Simulation summary

Task: estimate the r2SCAN result for AlPt6Pd5 (Cmmm).
Answer: average volume per atom 15 Å3/atom

Task: estimate the r²SCAN+rVV10 result for RbMg4Bi2Sb (P4/mmm).
Answer: average volume per atom 31 Å3/atom

In the lab, NdBaNaGe3O9 (P212121) shows a volume of 14.76 Å³/atom (diffraction).
Task: estimate the r2SCAN result for NdBaNaGe3O9 (P212121).
Answer: average volume per atom 15 Å3/atom

Task: estimate the r²SCAN+U result for MnCuNa2O4 (P2/m).
Answer: average volume per atom 11 Å3/atom